Calculated properties

Crystal & Symmetry & System & Method & Remark & Calculated smallest direct gap [eV] & lab value \\
\hline
zabuyelite (Li2CO3) & C2/c & - & PBE+D4 & - & 5.104 & optical gap 7.5 eV (roughly, between 7.1 and 7.6 eV by the onset's assumed shape, at 295 K, by reflection electron energy loss spectroscopy) \\
Bi2 Ge1 Sb2 Se7 & P3m1 & [1-100]–[0001] shear strain: +1.5% & rev-vdW-DF2 & doubtful: the gap is so narrow that the bands may be crossed or inverted & 0.074 & - \\
Ge1 Mg2 O6 Ti1 & R3 & - & BLYP & - & 3.180 & - \\
zinc-blende SiGe & F-43m & - & r²SCAN & - & 2.139 & - \\
wurtzite BN & - & +0.75% (0001) biaxial strain & mBJ & - & 9.470 & BN (hexagonal (layered), P63/mmc): smallest direct gap 6.42 eV (film, 300 K, photocurrent excitation spectroscopy) \\
CuAu-ordered InGaP2 & - & - & HSE06@PBE & - & 1.482 & Ga0.5In0.5P (alloy, F-43m): band gap 1.85 eV (direct) \\
cubic PbTiO3 & - & Pmmm initial structure & GW (G0W0@PBE) & - & 3.061 & - \\
ScSb3SeTe5 & Pm & - & HSE & - & 0.792 & - \\
Ga1 In4 N8 Sc3 & P3m1 & using the In4GaAl3N8 cell parameters & GGA-PBEsol & - & 1.006 & - \\
calcite-type BaCO3 & - & - & GLLB-SC & - & 8.287 & - \\
B3 Ca3 Li1 Mg1 N6 & R-3m & - & DFT-LDA & - & 2.590 & - \\
rhombohedral BaTiO3 & - & - & DFT-LDA & - & 2.984 & BaTiO3 (tetragonal, P4mm): smallest direct gap 3.05 eV (single crystal, 298 K, from k^2 extrapolation, optical absorption edge) \\
I-AuBr & - & [001]–[100] shear strain: +3.6% & WC & - & 1.590 & - \\
half-Heusler TiCoSb & - & +1.2% (111) biaxial strain & WC & - & 1.643 & - \\
In1 N2 Sc1 & P3m1 & using the InAlN2 cell parameters & HSE03 & - & 2.877 & - \\
RbNaS & P4/nmm & - & HSE06+D3(BJ) & - & 3.572 & - \\
InGaSnO5 & P2/m & - & HSE & - & 2.923 & - \\
Ga5 In1 N6 & P3m1 & -0.5% (0001) biaxial strain & r2SCAN+rVV10 & - & 1.158 & - \\
beta-Si3N4 & - & (0001) biaxial strain, ε∥ = +1.5%, ε⊥ = 0 & HSE06@PBE & - & 5.968 & unstrained Si3N4 (cubic spinel, Fd-3m): band gap 4.8 eV (powder, soft X-ray absorption and emission spectroscopy) \\
Mg3 O4 Zn1 & Pm-3m & under 15 GPa & GW (G0W0@PBE) & - & 6.390 & - \\
Al3 In1 O6 & R-3 & using the GaAl3O6 cell parameters & r²SCAN & - & 5.694 & - \\
orthorhombic LaYO3 & Pnma & started as Pnma & DFT-LDA & - & 4.693 & - \\
P2 S2 Se1 & - & nanosheet & HSE & - & 3.359 & - \\
Se4 Ti1 Zr1 & Cmmm & - & HSE03 & - & 0.224 & - \\
Al2 Bi1 Ga1 Sb4 & P-4m2 & - & HSE & - & 0.792 & - \\
Cd2 Se1 Te1 & P3m1 & +1.6% (0001) biaxial strain & DFT-LDA & doubtful: the gap is so narrow that the bands may be crossed or inverted & 0.059 & - \\
Ge1 O4 Si1 & Cmmm & - & HSE06@PBE & - & 4.627 & - \\
Hf1 S8 Ti2 Zr1 & C2/m & - & r²SCAN & - & 0.146 & - \\
Ca1 O6 Sr1 Zr2 & Fm-3m & - & GGA-PBE & - & 3.301 & - \\
Cd1 Mg1 O3 Zn1 & P3m1 & (11-20) biaxial strain, ε∥ = +2%, ε⊥ = 0 & HSE06@PBE & - & 2.468 & - \\
Cl6 Ge1 K2 Sn1 & Pm & - & PBEsol+D3(BJ) & - & 3.085 & - \\
Al2 O6 Pb1 Zr1 & P4/mmm & using the BaAl2ZrO6 cell parameters & GGA-PBEsol & - & 2.558 & - \\